Relaxed structures from a DFT study of Re on Ti's site in TiO2 (I41/amd)

They can include metastable forms and reference structures, such as a clean host or a free molecule. Learned potentials proposed many of the starting structures, and made any amorphous part.

A periodic cell (O48ReTi23, charge -1, net moment 2 μB), relaxed in DD-RSH-CAM with forces of up to 0.15 eV/Å left:
72
Lattice="0 0 9.58 -7.5551 7.5551 0 -9.4438 -1.8888 4.79" pbc="T T T"
Ti -3.789 2.831 1.182
Ti -7.546 6.579 1.215
O -5.684 2.831 1.624
O -9.443 6.606 1.639
O -7.552 2.835 3.179
O -3.8 2.834 3.163
O -11.324 6.601 3.171
O -7.551 6.598 3.181
Ti -5.657 -0.947 3.603
Ti -5.669 2.825 3.596
Ti -9.434 2.85 3.571
Ti -9.439 6.606 3.6
O -9.432 0.941 3.973
O -5.648 0.933 4.004
O -1.906 0.935 4.027
O -13.205 4.714 4.028
O -9.44 4.726 4.021
O -5.668 4.711 4.032
O -9.449 -1.005 5.577
O -5.641 -0.958 5.561
O -13.246 2.84 5.562
O -5.631 2.829 5.554
O -9.46 2.888 5.575
O -9.422 6.606 5.563
Re -9.456 0.941 5.986
Ti -5.648 0.947 5.989
Ti -1.88 0.934 5.993
Ti -13.223 4.721 5.999
Ti -9.436 4.726 6.012
Ti -5.668 4.719 5.998
O -7.49 0.955 6.328
O -11.411 0.941 6.382
O -3.722 0.936 6.391
O -15.101 4.722 6.435
O -11.334 4.73 6.434
O -7.546 4.707 6.431
O -5.566 0.951 7.919
O -1.861 0.928 7.957
O -9.55 0.978 7.977
O -13.22 4.715 7.968
O -9.442 4.708 7.966
O -5.654 4.709 7.97
Ti -11.362 0.943 8.414
Ti -7.544 0.883 8.359
Ti -3.772 0.933 8.377
Ti -15.105 4.707 8.412
Ti -11.333 4.718 8.391
Ti -7.544 4.681 8.411
O -11.373 2.847 8.83
O -3.747 2.832 8.814
O -7.546 2.855 8.838
O -11.305 6.598 8.817
O -7.543 6.595 8.817
O -7.541 -0.998 8.853
O -3.8 0.928 10.347
O -11.321 0.945 10.356
O -15.101 4.689 10.373
O -11.331 4.722 10.365
O -7.556 4.723 10.368
O -7.556 0.921 10.459
Ti -7.537 -0.927 10.799
Ti -11.337 2.844 10.787
Ti -7.541 2.782 10.766
Ti -11.322 6.614 10.786
O -9.426 -0.972 11.22
O -5.651 -0.963 11.217
O -13.215 2.829 11.217
O -9.451 2.845 11.216
O -7.535 -0.971 12.768
O -11.331 2.838 12.753
Ti -9.437 -0.99 13.164
Ti -13.22 2.836 13.18
